Task: estimate the WC result for ScCu2InO4 (P-3m1) (+2% biaxial strain in (0001), no Poisson relaxation).
Answer: computed minimum direct energy gap 0.920 eV

Task: estimate the LDA result for Sc4InAl2GaN8 (P2/m).
Answer: computed minimum direct energy gap 0.726 eV

Q: What does SevenNet-0 (machine-learned potential) give for Ga3PSb2 (I-4m2) (remark: without LO-TO splitting)?
A: The highest Γ-point phonon frequency is 291 1/cm.

Task: estimate the PBE+D3 result for MgZnO2 (P3m1) (+1.6% uniaxial deformation along [0001]).
Answer: computed minimum direct energy gap 1.673 eV
When MgZnO2 (alloy, P63mc) is measured, the band gap is 4.5 eV (film).

Q: What does PBEsol give for NbVN2 (P3m1)?
A: The DOS near EF (about ±0.2 eV) is 0.531 states/eV per atom and the avg. Fermi velocity vF is 2.686 10⁵ m/s.

Q: What does PBE give for Chevrel-phase Mo6AgS8 ([1-100] axis strained by +1.5%, remaining dimensions unchanged)?
A: The mean NN distance is 2.426 Å, the min. S–1NN distance is 2.407 Å and the maximum first-shell S–neighbour separation r_max is 2.493 Å.

Q: What does LDA give for wurtzite ZnO (P63mc)?
A: The effective mass of electrons is 0.15 m_e.
Experiment gives it an electron mass of 0.27 m_e (mean value).

Task: estimate the PBEsol result for BaPbSn2O6 (I4mm).
Answer: ρ_calc 8.051 g/cm^3, mean NN distance 2.181 Å, unit cell dimension a 5.823 Å, lattice constant c 8.249 Å and average distance from the Sn site to its 5 nearest neighbors 2.058 Å

Q: What does PBEsol give for Pb2MoWO8 (I-4) (-3% uniaxial deformation along [110])?
A: The lattice constant c is 12.07 Å, the ρ_calc is 7.783 g/cm^3, the mean NN distance is 1.915 Å, the min. Pb–1NN distance is 2.544 Å, the maximum first-shell Pb–neighbour separation r_max is 2.642 Å and the average transverse strain is 1.058 %.
As measured, unstrained PbMo0.5W0.5O4 (alloy, tungstenian wulfenite (chillagite), I41/a) has a density of 7.5 g/cm³ (single crystal, natural mineral, specific gravity, W:Mo about 1:1).

Q: What does PBE give for InGa2N3 (Cm) (+2% biaxial strain in (100), no Poisson relaxation) (remark: doubtful: the gap is so narrow that the bands may be inverted)?
A: The hole effective mass (harmonic mean over directions) is 0.120 m_e.

Q: What does PBEsol give for WHf2SiO8 (P3m1) (external pressure of 2 GPa)?
A: The unit cell dimension a is 5.843 Å, the lattice constant c is 10.13 Å, the ρ_calc is 3.865 g/cm^3, the mean NN distance is 1.767 Å, the min. W–1NN distance is 1.845 Å and the maximum first-shell W–neighbour separation r_max is 1.865 Å.

Q: What does PET-MAD-S 1.6 (machine-learned potential) give for SrZn2N2 (P2/m) (+0.8% uniaxial deformation along [100])?
A: The volume per atom is 14.9 Å3/atom.

Q: What does PBE give for Sr2IrNiO6 (I4/m)?
A: The highest spin magnetic moment among all atomic sites is 1.699 Bohr magnetons.

Q: What does PBEsol give for KAuBrI (R3m) (external pressure of 1.5 GPa) (remark: doubtful: the gap is so narrow that the bands may be crossed or inverted)?
A: The computed bandgap energy is 0.04 eV.

Task: estimate the PBE result for breithauptite (NiSb) (P63/mmc).
Answer: ρ_calc 8.541 g/cm^3, mean NN distance 2.602 Å, unit cell dimension a 3.964 Å, lattice constant c 5.155 Å and average distance from the Ni site to its 8 nearest neighbors 2.615 Å
Experimentally, it has a density of 8.74 g/cm³ (breithauptite, X-ray density) and a = 3.942, c = 5.155 Å (breithauptite, niccolite type, 298 K, X-ray diffraction).

Q: What does PBE give for ZrHfSi2 (Pmmn)?
A: The formation energy per atom is -0.53 eV atom⁻¹.